First-principles data

compound & space group & measured & functional & volume [Å³/atom] \\
\hline
UO6Se & P2_1/c & volume = 15.43 Å³/atom (diffraction) & r²SCAN & 15.7 \\
FeKAs2O7 & P-1 & - & r2SCAN+U & 14.3 \\
CrFeSe4 & C2/m & - & r2SCAN+rVV10 & 20.0 \\
Np3Li2NaS6 & C2/m & - & r²SCAN & 22.6 \\
ZnSe & P6_3mc & ZnSe (F-43m): volume = 22.55 Å³/atom (diffraction) & r²SCAN & 22.7 \\
Ac6CmO12 & R-3 & - & r²SCAN & 18.3 \\
BaB2Te2S6 & P-1 & - & r2SCAN+rVV10 & 26.7 \\
Co3FeLa2 & Cmcm & - & r²SCAN & 17.5 \\
KAuC2 & P4/mmm & - & r²SCAN & 23.5 \\
Al2NbZr3C2 & P3m1 & - & r²SCAN & 16.6 \\
Pu3HgNa4S8 & R-3m & - & r²SCAN & 23.2 \\
MnTaTi & I4mm & - & r²SCAN & 14.9 \\